crystal & space group & system & measured & theory & calculated smallest direct gap [eV] \\
\hline
zinc germanium nitride (ZnGeN$_2$) & #14 & (010)-oriented surface, 9.6 Å thick film & bulk ZnGeN2 (Pna21): band gap 3.42 eV (powder) & DFT-PBEsol & 1.537 \\
zircon-type ZrSiO$_4$ & - & - & - & HSE06@PBE & 7.351 \\
CdZnS2 & P3m1 & - & - & MS2 & 1.785 \\
(11$\bar{2}$0) ordered AlP$_{0.5}$As$_{0.25}$Sb$_{0.25}$ surface & #160 & 10.0 Å thick film & - & r2SCAN+rVV10 & 1.104 \\